First-principles data

HISS run on germanium carbide (P2/m), sheet, 2 layers finished: theoretical smallest direct gap = 1.777 eV
HSE06 run on strontium orthovanadate (C2), (100) slab, 4.4 Å film finished: theoretical smallest direct gap = 4.995 eV [observed: bulk Sr3V2O8 (R-3m): band gap 3.45 eV (powder, 295 K, UV-visible diffuse reflectance)]
PBEsol run on Mg2CdZnSe4 (Cm), (010) slab, 10.4 Å film finished: theoretical smallest direct gap = 2.091 eV
MS0 run on Mg5Se4Te (I-4m2), (100) slab, 6.4 Å film finished: theoretical smallest direct gap = 2.761 eV
HISS run on spodumene (LiAlSi2O6), (001) slab, 4.9 Å film finished: theoretical smallest direct gap = 5.499 eV
r²SCAN+D3(BJ)-ATM run on CuNbO3 (P-1), (010) slab, 9.0 Å film finished: theoretical smallest direct gap = 1.364 eV [observed: bulk CuNbO3 (C2/m): smallest direct gap 2.09 eV (powder, diffuse reflectance)]
HISS run on Mg2CdO3 (Cc), (010) surface, 5.0 Å film finished: theoretical smallest direct gap = 4.136 eV
HSE06 run on PbSnPo2 (R-3m), (11-20) slab, 4.6 Å film finished: theoretical smallest direct gap = 1.061 eV
HISS run on Cd2SSe (Pmmn), (010) slab, 11.0 Å film finished: theoretical smallest direct gap = 1.330 eV
HSEsol run on zinc(II) selenide (R3m), (11-20) slab, 9.9 Å film finished: theoretical smallest direct gap = 2.835 eV [observed: bulk ZnSe (F-43m): band gap 2.58 eV (298 K)]
HSE06 run on SnGeBi2Se5 (Cm) finished: theoretical smallest direct gap = 0.658 eV
HSE06 run on Mg2Cd3Te5 (Imm2), (100) surface, 6.9 Å film finished: theoretical smallest direct gap = 2.664 eV [observed: Cd0.6Mg0.4Te (alloy, F-43m): band gap 2.35 eV (film, 5 K)]
PBEsol run on Hg2Zn3SeTe4 (R3m), (11-20) slab, 8.7 Å film finished: theoretical smallest direct gap = 1.089 eV
HSE06 run on barium monoxide, (10-10) film, about 8 Å thick finished: theoretical smallest direct gap = 2.730 eV
r2SCAN run on orthorhombic perovskite zinc metagermanate, (100) slab, 10.1 Å film finished: theoretical smallest direct gap = 2.221 eV
HSE06 run on MgLaNO (Pca21), (100) slab, 5.7 Å film finished: theoretical smallest direct gap = 2.417 eV
PBEsol run on InAl2N3 (Imm2), (100) slab, 9.6 Å film finished: theoretical smallest direct gap = 1.579 eV
HSEsol run on hafnium disulphide (R-3m), sheet, 3 layers finished: theoretical smallest direct gap = 2.807 eV
HSE06 run on Zn2GeTe4 (I-42m), (101) slab, 21.3 Å film finished: theoretical smallest direct gap = 1.741 eV
PBEsol run on Ba4PbAt4, (001) film, about 11 Å thick (on the ordered crystal's own axes), with Br for the outermost At finished: theoretical smallest direct gap = 0.516 eV
HSE06 run on Mg2Cd3Se2Te3 (Cm), (010) slab, 6.7 Å film finished: theoretical smallest direct gap = 2.656 eV
mBEEF run on HfH2Se2 (C2/m), (010) surface, 11.4 Å film finished: theoretical smallest direct gap = 1.402 eV
PBEsol run on K2MgGeSe4, (100) film, about 12 Å thick (on the ordered crystal's own axes), with S for the outermost Se finished: theoretical smallest direct gap = 2.259 eV
PBEsol run on yttrium orthoaluminate, (010) film, about 11 Å thick (on the ordered crystal's own axes), with Se for the outermost O finished: theoretical smallest direct gap = 0.783 eV